Compound, Symmetry, Case, Method, Remark, Result, experiment
wurtzite indium(III) antimonide, -, "[0001], [112̄0] shear strain component = +0.75%", PBE+D3(BJ), -, lowest optical phonon at the zone centre (negative if imaginary) 20.73 cm⁻¹, -
tetragonal Zr₂AlBiTe₂, P4̄m2, -, MACE-MPA-0 (machine-learned potential), -, bulk modulus 79 GPa, -
hexagonal ordered MoS₀.₅Se₁.₅, P6̄m2, biaxially strained by -1.5% in the (0001) plane, PBE+D3(BJ), -, "hole mass (harmonic mean over directions) 1.333 m_e; energy relative to the unstrained cell 6.619 meV/atom; mean in-plane stress, positive in tension -3.681 GPa", -
TaTiSi2, R-3m, -, r²SCAN, -, density of states within about 0.2 eV of the Fermi level 0.553 states/eV per atom; mean Fermi velocity 4.442 10⁵ m/s, -
trigonal dimagnesium silicate, P3̄m1, P3̄m1 symmetry prior to optimization, rigid-ion Morse (force field), -, volume 11 Å³/atom, Mg2SiO4 (Pnma): volume = 10.34 Å³/atom (diffraction)
rhombohedral PbSiPAs, R3m, -, LDA, -, mean Fermi velocity 10.77 10⁵ m/s, -
tetragonal ordered Hf₀.₅Ti₀.₅S₂, P4̄m2, -, PET-OMat-S (machine-learned potential), -, formation energy -1.1 eV/atom, -
orthorhombic OsPAs, Pmn2₁, at 8 gigapascals, PBEsol, -, theoretical band gap 0.8 eV, -
15R-ZnS, R3m, -, PBE, -, electron effective mass 0.17 m_e, ZnS (hexagonal (C6v)): electron mass = 0.28 m_e (single crystal)
rhombohedral ordered In₀.₅Ga₀.₅AlS₃, R3, -, SCAN, doubtful: it includes the strain energy of another functional's geometry, formation energy -0.9 eV/atom, -
cooperite (platinum monosulfide), -, biaxially strained by +3% in the (100) plane, LDA, without LO-TO splitting, highest zone-center phonon 447 cm-1, -
tetragonal BiHF₂, P4/mmm, -, r²SCAN, doubtful: it includes the strain energy of another functional's geometry, formation energy -1.4 eV/atom, -